First-principles data

CsCl-type CsH (Pm-3m); PBE+D3(BJ) (remark: doubtful: it includes the strain energy of another functional's geometry); heat of formation -0.2 eV/atom; vs expt.: CsH (Fm-3m): formation enthalpy = -12 kcal/mol, or -0.26 eV/atom (298 K)
As2BSc (Cm, no. 8), neutral interstitial O, 36-atom simulation cell, with respect to the elemental phases; DFT (PBEsol) (remark: doubtful: it includes the strain energy of another functional's geometry); defect formation energy -3.1 eV
AlO3Sc (R-3, no. 148), neutral O vacancy defect, supercell of 40 atoms; DFT (PBEsol); computed largest spacing between adjacent energy levels near the Fermi level 2.784 eV; computed E_LUMO − E_HOMO 1.417 eV
orthorhombic MgN2Si, neutral Mg vacancy defect, supercell of 32 atoms; r2SCAN meta-GGA; net μ_spin per cell 2 Bohr magnetons
BrCo2P (11-20) surface (P-6m2, no. 187), 6.5 Å thick; DFT (PBE); computed band-gap energy 0.0 eV
AsGa3Sb2 (Imm2, no. 44); DFT (PBE); heat of formation -0.2 eV/atom
Ni2Pd4Si3 (010) surface (Amm2, no. 38), 15.9 Å thick; MACE-MPA-0 (machine-learned potential); specific surface energy 1.7 J m-2
Ag (111) surface (Fm-3m, no. 225), 12.0 Å thick; DFT-LDA; work function 4.8 eV; vs expt.: work function = 4.46 eV ((111) face)
CoNiSi2 (001) surface (P21, no. 4), 8.9 Å thick; r2SCAN meta-GGA; specific surface energy 1.4 J m-2
CNTi2 (P4/mmm, no. 123), W on the Ti site (next to 4 C and 2 N), 1 in every 16 substituted; optB88-vdW; N(E) within ~0.4 eV of EF 0.340 states/eV per atom
bcc Ta (110) surface, 9.3 Å thick; RPBE (remark: doubtful: it includes the strain energy of another functional's geometry); specific surface energy 2.3 J m-2; vs expt.: Ta (bcc, Im-3m): mean surface energy = 2.9 J/m² (value for 0 K)
AlCo2Nb (P4/mmm, no. 123); DFT (PBEsol); volume per atom 12 Å^3/atom
InSb (I-4m2, no. 119), biaxially strained by +1.5% in the (001) plane; DFT (PBEsol) (remark: doubtful); c-axis length 6.441 Å
OSSr2 (R-3m, no. 166); DFT (PBE) (remark: doubtful: it includes the strain energy of another functional's geometry); heat of formation -2.3 eV/atom
CoFeNi (100) surface (C2/m, no. 12), 5.9 Å thick; MACE-MPA-0 (machine-learned potential); specific surface energy 1.9 J m-2
BrCdCl5Cs2Pb (Pmmm, no. 47); DFT (PBEsol); orientationally averaged effective hole mass (harmonic average) 0.247 m0
MoReS8Sn2 (P3m1, no. 156), neutral S vacancy defect (site 7 of 8), supercell of 36 atoms; DFT-LDA; N(E) within ~0.4 eV of EF 0.344 states/eV per atom
ordered Sn0.5Ge0.5Si4C (Cm, no. 8); DFT (PBE) (remark: doubtful: the cell and its end members may not have kept one structure); energy relative to the composition-weighted average of SnGe3Si8 and SnC3Si8 in their P1 forms 169.3 meV/atom
CaH4Rb2, thin film exposing the (001) face, ca. 15 Å thick; r2SCAN meta-GGA; ionization potential 4.2 eV
CGe (P-6m2, no. 187), two-dimensional crystal, 2-layer; rev-vdW-DF2; mean nearest-neighbour distance 1.866 Å; thickness t measured between outermost atomic centres 3.542 Å; average layer-to-layer distance 3.536 Å
Al5P2As3 (R3m); DFT (PBE); me* 0.34 m0
Li6S8SiW (P-42m, no. 111), neutral S vacancy defect (4-fold site), supercell of 32 atoms; DFT (PBE); average outward displacement of the defect's nearest neighbors 0.513 Å; largest displacement of a host atom 0.596 Å
wurtzite InP (P63mc), (10-10) surface, 3.6 Å film; RPBE+D3; ionization potential 5.1 eV; vs expt.: InP (F-43m): ionisation energy = 5.7 eV (sum of gap and electron affinity)
CdNiS2 (P3m1), Ga substituting for Cd, 25% Ga; DFT-LDA (remark: doubtful: the average over energy may be far from the value at the Fermi level itself, and can even change the other way); N(E) within ~0.4 eV of EF 0.790 states/eV per atom; spin polarization ratio near the Fermi energy -24.86 %